Simulation summary

formula, space group, theory, result, measured
PbO2, Pnma, HSE06, calculated Eg 0.62 eV, "PbO2 (β, P42/mnm): optical gap = 1.7 eV"
tetragonal Th2SnN2Br, "I4/mmm, #139", r2SCAN, bulk modulus K 65 GPa, -
tetragonal Ti2PtCu, "I4/mmm, #139", r2SCAN, net spin moment 0.00 μ_B/atom, -
hexagonal Li2CuAs, "P63/mmc, #194", r2SCAN+rVV10, ρ_calc 4.33 g/cc; energy relative to competing phases -7 meV atom⁻¹; atomization energy per atom 3.18 eV/atom; total density of states (TDOS) at EF 0.08 per eV per atom, -
triclinic MnScSb2O6, "P1, #1", r2SCAN+rVV10, E_f -2.18 eV/atom, -
rhombohedral Sc4Hf3O12, "R3, #146", PBE, net spin moment 0.00 μ_B/atom, -
Co5NiPt2, P4/mmm, r2SCAN, ρ_calc 12.80 g/cc; energy relative to competing phases 31 meV atom⁻¹; atomization energy per atom 5.04 eV/atom; total density of states (TDOS) at EF 0.89 per eV per atom, -
BaFe2As2, I4/mmm, r2SCAN, mean atomic volume 21.5 Å³/atom, "volume = 20.43 Å³/atom (293 K, diffraction)"
Li2Ta2C, P63/mmc, "the learned potential PET-MAD, at its own relaxed structure and not DFT's", volume per atom (ML potential) 16.76 Å³/atom; energy of formation ΔEf from a machine-learned interatomic potential -0.153 eV/atom; energy with respect to competing phases using a machine-learning interatomic potential 259 meV atom⁻¹, -
cubic Na2AuBi, "F-43m, #216", r2SCAN, bulk modulus K 32 GPa, -
triclinic LiGa2IBr6, "P1, #1", r2SCAN+rVV10, elastic shear modulus 4.7 GPa; Young's modulus E 11.9 GPa, -
cubic CsTaCl6 (caesium hexachlorotantalate), "F-43m, #216", HSE06, calculated Eg 3.97 eV, -